Calculated properties

compound	space group	case	functional	calculated band gap [eV]	measured
Pt4Si	I4/m	-	DFT-PBEsol	0.00	-
Cd3Ag	Cmmm	-	HISS	0.00	-
CsYSeTe	R3m	-	DFT-HSE06	2.09	-
Zr6NiGa2	P-62m	-	optB88-vdW	0.00	-
Mg2HgZn2Te5	R3m	+4.5% shear, axes [0001] and [11-20]	DD-r2SCANH	1.73	-
AlTlBi2	I-42d	-	HSE03	0.00	-
Cl	Cmce	at a pressure of 2 GPa	rVV10	1.96	-
Rb2HfF4Cl2	C2/m	-	DFT-HSE06	7.32	-
Mo2NiGa	F-43m	-	DFT-PBEsol	0.00	-
Ru5Cu3	Amm2	-	r2SCAN+SOC	0.00	-
Ca3Ti2O7	I4/mmm	-	GW (G0W0 from r2SCAN)	3.75	Ca3Ti2O7 (Cmc21): band gap 3.94 eV (single crystal, 300 K, optical absorption)
Al2TaNbO8	Immm	-	DFT-HSE06	3.25	-
Tl2H2I3Br	Fmm2	-	TPSS	2.23	-
YClBr2	C2/m	+0.75% biaxial strain in the (001) plane	r2SCAN+D3(BJ)	4.37	-
ordered Sr0.5Ca0.5O	P4/mmm	-	DFT-HSE06	4.93	-
Cd6S5Se	P31m	-	DFT-HSE06	2.09	-